r2SCAN meta-GGA predicts that PtSrTeO6 (P312) has a static dielectric constant of 9.

r2SCAN+rVV10 gives CuAcTeO6 (P312) a heat of formation of -1.9 eV per atom.

PET-OMat-S (machine-learned potential) predicts that MgLi2Br2Cl2 (Cmmm) has a cell volume per atom of 22 Å³ per atom.

PET-OMAD-S (machine-learned potential) predicts that magnesium germanium nitride (I-42d) has a cell volume per atom of 12 Å³ per atom.

DFT-LDA gives Zr2CO (P4mm) (lattice fixed to that of Zr2CN) a calculated band gap E_g of 0.0 eV.

DFT (PBEsol) predicts that TaK3SeTe3 (R3m) (+1.6% [1-100] uniaxial strain) has a lowest optical phonon frequency at Γ (imaginary shown as negative) of 44.61 cm^-1.

r2SCAN meta-GGA predicts that NiPtFe (I4mm) (+2.4% (110) biaxial strain, out-of-plane dimension fixed) has a density of states within about 0.2 eV of the Fermi energy of 0.740 states/eV per atom, an average v_F of 4.346 10⁵ m/s, a spin polarisation of the electronic states near the Fermi level of -57.30 %, a highest spin moment of any atom of 3.273 μ_B, a strain energy per atom of 19.88 meV/atom and a direction-averaged in-plane stress σ_ip (positive for tension) of 9.664 GPa.

r2SCAN meta-GGA gives K3O4F (I4/mmm) a unit-cell parameter a of 3.826 Å, a cell parameter along the c axis of 18.82 Å, a ρ_calc of 2.414 g/cm³ and a ⟨d_NN⟩ of 1.965 Å.

r2SCAN meta-GGA gives Al4AgNi2Co (P4/mmm) a ρ_calc of 6.419 g/cm³, a ⟨d_NN⟩ of 2.510 Å, a unit-cell parameter a of 4.084 Å, a cell parameter along the c axis of 6.082 Å and a Co-site bond length averaged over the 8 nearest neighbours of 2.471 Å.

TM predicts that GaZr2N (C2/m) has a density of states within about 0.4 eV of the Fermi energy of 0.371 states/eV per atom.

r2SCAN meta-GGA predicts that PtRuMoTa (Ama2) has a ρ_calc of 15.25 g/cm³, a ⟨d_NN⟩ of 2.547 Å, a unit-cell parameter a of 5.076 Å, a unit-cell edge length b of 7.029 Å, a cell parameter along the c axis of 6.993 Å and a Ta-site bond length averaged over the 14 nearest neighbours of 2.898 Å.

r2SCAN meta-GGA predicts that cubic boron arsenide (+1.6% [110] uniaxial strain) has a lowest optical phonon frequency at Γ (imaginary shown as negative) of 681.2 cm^-1.

r2SCAN meta-GGA predicts that Ti2HfSiC4 (P3m1) (-0.8% biaxial strain parallel to (0001)) has a unit-cell parameter a of 3.341 Å, a cell parameter along the c axis of 10.69 Å, a ρ_calc of 5.628 g/cm³, a ⟨d_NN⟩ of 1.983 Å, a shortest Si–neighbor distance in the first coordination shell of 1.852 Å and a longest center-to-vertex distance in the Si coordination polyhedron of 1.999 Å.

MACE-MPA-0 (machine-learned potential) gives Ni2IrGe4 (R-3m) an isotropic shear modulus μ (Hill approximation) of 44.79 GPa, an aggregate Young's modulus Y (VRH) of 120.7 GPa, an elastic stiffness constant C11 of 168.1 GPa, an elastic stiffness constant C12 of 116.8 GPa, an elastic stiffness constant C13 of 90.08 GPa and an elastic stiffness constant C33 of 263.3 GPa.

MACE-MPA-0 (machine-learned potential) predicts that AuLiPd6Pt4 (I4/mmm) has a cell volume per atom of 15 Å³ per atom.

AM05 predicts that AuSrAs (P63/mmc) (remark: doubtful: it includes the strain energy of another functional's geometry) has a heat of formation of -0.9 eV per atom.

DFT (PBEsol) gives K2NaBi (P63/mmc) a lowest optical phonon frequency at Γ (imaginary shown as negative) of 31.86 cm^-1.

r2SCAN meta-GGA predicts that ScAgSSe (R3m) has a unit-cell parameter a of 3.858 Å, a cell parameter along the c axis of 20.85 Å, a ρ_calc of 4.892 g/cm³ and a ⟨d_NN⟩ of 2.543 Å.

r2SCAN meta-GGA gives CrBa2SbO6 (Fm-3m) an electron band mass of 0.52 m_0.

optB86b-vdW gives KCsAs2O4 (C2) (remark: doubtful: it includes the strain energy of another functional's geometry) a heat of formation of -1.6 eV per atom.

r2SCAN meta-GGA predicts that ordered YSe0.5S0.5 (R3m) has a density of states within about 0.4 eV of the Fermi energy of 0.227 states/eV per atom and a Γ-point frequency of the computational cell's topmost phonon branch of 320.0 cm^-1.

DFT-LDA gives rubidium iodate (R3m) a cell volume per atom of 16 Å³ per atom. In the lab, RbIO3 (Pm-3m) shows a volume of 18.47 Å³/atom (diffraction).

DFT-LDA gives InV2 (I4/mmm) a cell volume per atom of 15 Å³ per atom.

vdW-DF2 gives Y4Ga2N (I4/mmm) a cell volume per atom of 25 Å³ per atom.

HSE06 hybrid DFT gives GaCsS2-mC16 (C2/c) a calculated direct gap E_g,dir of 4.314 eV.

PET-OMat-S (machine-learned potential) gives WMoSc2Mg2O8 (C2/m) (+1.5% [010] uniaxial strain) (remark: not the ground state; doubtful: it relaxed to a cell whose proportions differ from the given one's by over 8%) a lowest optical phonon frequency at Γ (imaginary shown as negative) of 120.7 cm^-1.

DFT (PBEsol) predicts that Ti3Ta3N4 (P4mm) (remark: without LO-TO splitting) has a maximum zone-center phonon frequency (no LO-TO splitting) of 623 cm^-1.

DFT (PBEsol) gives Sc2HgSe2Te2 (C2) (+1.5% biaxial strain parallel to (001)) a strain energy per atom of 1.679 meV/atom and a direction-averaged in-plane stress σ_ip (positive for tension) of 0.574 GPa.

OFR2 predicts that AlIn3P2Sb2 (Cm) has a cell volume per atom of 28 Å³ per atom.

AM05 gives Al3PAsSb (C2221) a cell volume per atom of 24 Å³ per atom.

HSE06 hybrid DFT predicts that dimanganese boride (I4/mcm) (+2% (100) biaxial strain, out-of-plane dimension fixed) has a density of states within about 0.2 eV of the Fermi energy of 0.501 states/eV per atom, a strain energy per atom of 17.04 meV/atom and a direction-averaged in-plane stress σ_ip (positive for tension) of 15.56 GPa.

PET-MAD-S 1.6 (machine-learned potential) predicts that ZnPtSr (P4/nmm) has a bulk modulus B_0 of 56 GPa.